Rb$_{4}$SnS$_{4}$ in P$\bar{4}$3n, #218 by HSE06 -> formation enthalpy -1.14 eV/atom
Li2GeN2 in P21/c by r2SCANh -> formation enthalpy -0.54 eV/atom
Al2Si2O5(OH)4 in P1 by r2SCAN+D4 -> formation enthalpy -2.45 eV/atom; vs lab value: formation enthalpy = -4098.6 kJ/mol (kaolinite, 298 K)
silicon monoselenide in Cmc2$_{1}$, #36 by r²SCAN -> formation enthalpy -0.34 eV/atom
TiCo$_{4}$Al$_{3}$ in I4/mmm, #139 by r²SCAN -> formation enthalpy -0.56 eV/atom
PbTi2SnO6 in Amm2 by r²SCAN -> formation enthalpy -2.51 eV/atom
HfGeTe4 in Cmc21 by vdW-DF3-opt2 -> formation enthalpy -0.45 eV/atom
Na$_{3}$MoO$_{4}$ in Pmn2$_{1}$, #31 by r2SCAN+U -> formation enthalpy -1.96 eV/atom
BaRh$_{2}$Ga$_{2}$ in I4/mmm, #139, NSP calculation by r²SCAN -> formation enthalpy -0.71 eV/atom
zirconium(IV) telluride in P$\bar{3}$m1, #164 by vdW-DF3-opt2 -> formation enthalpy -0.90 eV/atom; vs lab value: formation enthalpy = -294.1 kJ/mol (powder, 298.15 K, fluorine combustion calorimetry)
scandium sesquisulfide in Immm, #71 by r²SCAN -> formation enthalpy -2.18 eV/atom; vs lab value: Sc2S3 (Fddd): formation enthalpy = -1171.5 kJ/mol (298 K)
MgMn$_{6}$Sn$_{6}$ in P6/mmm, #191 by r²SCAN -> formation enthalpy -0.05 eV/atom